Calculated properties

HgCdMg$_{2}$Te$_{4}$ (space group Pm) by DFT-HSE06 → volume 35.1 Å^3/atom
ZrTiS4Br4 (space group C2) by rVV10 → harmonic average of the effective mass of holes over crystal directions 2.335 m_e, shear modulus (VRH average) 12.18 GPa, Young's modulus (Voigt–Reuss–Hill average) 31.29 GPa, maximum zone-centre vibrational frequency of the computational cell 532.8 cm⁻¹, mixing energy relative to ZrS$_{2}$Br$_{2}$ and TiS$_{2}$Br$_{2}$ in the C2/m structure 4.816 meV per atom, ν (Hill average) 0.285
NbS2Br2 (space group P-1) by SevenNet-l3i5+D3(BJ) (machine-learned potential) → volume 23.9 Å^3/atom
Ag$_{2}$CuTa$_{4}$ (space group Cmmm) by DFT (LDA) → electronic density of states near the Fermi level (within about 0.2 eV) 0.823 states/eV per atom
ScVO4 (space group P2/c), at 3 GPa by DFT-PBEsol → volume 9.9 Å^3/atom [expt.: ScVO4 (I41/amd) at ambient pressure: volume = 11.72 Å³/atom (diffraction)]
ordered TiW₀.₅Mo₀.₅SSe₃ (space group Pmm2, orthorhombic), (010) in-plane biaxial strain of -1% by rVV10 → lowest optical-branch frequency at the BZ center (negative for an imaginary mode) 20.07 cm⁻¹
Ta$_{2}$PdS$_{4}$Se$_{2}$ (space group C2/m) by r2SCAN+D3(BJ) (remark: without LO-TO splitting) → maximum zone-center phonon frequency (no LO-TO splitting) 375 cm⁻¹
AgSrSCl (space group P4/nmm) by DFT-r2SCAN → harmonic average of the effective mass of holes over crystal directions 0.974 m_e
Ta$_{2}$Ca$_{2}$O$_{7}$ (space group C2/m) by MACE-MPA-0+D3(BJ) (machine-learned potential) → E$_{f}$ -3.23 eV/atom
AlZnCuPd (space group F$\bar{4}$3m) by mBEEF → electronic density of states near the Fermi level (within about 0.2 eV) 0.260 states/eV per atom, mean carrier speed at the Fermi energy 12.19 10⁵ m/s
ordered Co$_{2}$Ge$_{0.5}$Si$_{0.5}$ (space group P4/mmm), lattice fixed to that of Pt$_{4}$GeSi by DFT (LDA) → electronic density of states near the Fermi level (within about 0.2 eV) 1.893 states/eV per atom, spin polarization P close to the Fermi level -70.72 %, maximum local spin moment 0.793 Bohr magnetons
Zn$_{2}$HgCdMg$_{2}$Te$_{6}$ (space group P2), (001) plane strained biaxially by +2.4%, remaining dimensions unchanged by DFT-HSE06 → avg. NN distance r$_{NN}$ 2.805 Å, shortest Mg–neighbor distance in the first coordination shell 2.847 Å, maximum distance from Mg to its first-shell neighbors 2.906 Å
Pt5AlSi (space group P4/mmm) by MS-PBEl → E$_{f}$ -0.75 eV/atom
Cd3Mg2STe4 (space group R3m) by DFT-r2SCAN → lowest optical-branch frequency at the BZ center (negative for an imaginary mode) 23.09 cm⁻¹
InTa$_{3}$ (space group P4/mmm), (100) in-plane biaxial strain of -1.2% by HISS+SOC → electronic density of states near the Fermi level (within about 0.2 eV) 0.470 states/eV per atom, mean carrier speed at the Fermi energy 4.072 10⁵ m/s, energy difference ΔE with respect to the unstrained lattice 3.982 meV per atom, avg. in-plane stress (+ = tension) -2.948 GPa
GaZn$_{2}$Ti$_{3}$ (space group P4/mmm), (001) in-plane biaxial strain of +1.5% by HISS → electronic density of states near the Fermi level (within about 0.2 eV) 0.606 states/eV per atom, energy difference ΔE with respect to the unstrained lattice 3.684 meV per atom, avg. in-plane stress (+ = tension) 1.995 GPa